[B1WC] trigonal NaLi2AcSb2 in P-3m1, #164: calculated smallest direct gap = 1.580 eV
[GGA-PBEsol] delafossite AgAlO2 in R-3m: mean electron effective mass = 0.50 m_e
[rVV10] monoclinic C5H8Te3 in C2/c, #15: hole mass (harmonic mean over directions) = 1.040 m_e
[mBEEF] trigonal Sr2LaFe3O9 in P-3m1, #164, biaxially strained by +1% in the (0001) plane: net magnetic moment = 0.8 μB/atom
[HSE] cubic BaZrO3 in Pm-3m, #221, biaxially strained by -2% in the (110) plane: calculated band gap = 4.6 eV; vs observed: unstrained BaZrO3 (cubic perovskite, Pm-3m): band gap = 4.8 eV (powder, UV-visible spectroscopy)
[HSE12s] L10 NiFe, sheared by +2.25% between the [001] and [110] axes: density of states within about 0.2 eV of the Fermi level = 0.406 states/eV per atom, spin polarisation near the Fermi level = -49.97 %, largest spin moment on one atom = 3.408 μB; vs observed: unstrained Fe0.5Ni0.5 (alloy, Fm-3m): ordered moment = 2.6 μB (for Fe, neutron diffraction and magnetometry)
[GGA-PBEsol] HfTiRh6In4 in Amm2, -2% biaxial strain in the (001) plane: density of states within about 0.4 eV of the Fermi level = 0.506 states/eV per atom, energy relative to the unstrained cell = 10.72 meV/atom, mean in-plane stress, positive in tension = -5.454 GPa
[r²SCAN] B2 MnPd in Pm-3m, #221 (remark: not the ground state): net magnetic moment = 2.3 μB/atom